WReO6 [Fm-3m], no spin by r2SCAN+U → volume per atom 13.4 A^3/atom
C-type GaP3O9 by r2SCAN meta-GGA → volume per atom 11.8 A^3/atom
ordered CuSe0.2S0.8 [I4/mmm, #139] by r2SCAN+rVV10 → volume per atom 14.6 A^3/atom
KAgF3 [Pnma] by r2SCAN meta-GGA → volume per atom 16.1 A^3/atom; vs measured: volume 16.09 Å³/atom (293 K, diffraction)
Al3ScO6 [Ia-3, #206] by r2SCAN meta-GGA → volume per atom 9.5 A^3/atom
Bi2Ag4Mg [C2/m, #12] by r2SCAN+rVV10 → volume per atom 22.6 A^3/atom
VTa3 [Cmmm, #65] by r2SCAN meta-GGA → volume per atom 17.1 A^3/atom
Al3B2 [P-3m1, #164] by r2SCAN meta-GGA → volume per atom 11.7 A^3/atom
Mo2TaC2 [Pbcn, #60] by r2SCAN meta-GGA → volume per atom 11.9 A^3/atom
ZrP2S6 [C2/m, #12] by r2SCAN+rVV10 → volume per atom 24.6 A^3/atom
PdTe4 [P21/c] by r2SCAN+rVV10 → volume per atom 28.2 A^3/atom
Ni2Mn3Pa [Amm2, #38] by r2SCAN meta-GGA → volume per atom 15.2 A^3/atom
YSe2F [Cmcm] by r2SCAN+rVV10 → volume per atom 21.0 A^3/atom
O2Al2F7 [P-1, #2] by r2SCAN+rVV10 → volume per atom 11.0 A^3/atom
Nb4Si [P4bm] by r2SCAN meta-GGA → volume per atom 17.1 A^3/atom
Sn5Te4 [I4/m, #87] by r2SCAN+rVV10 → volume per atom 31.6 A^3/atom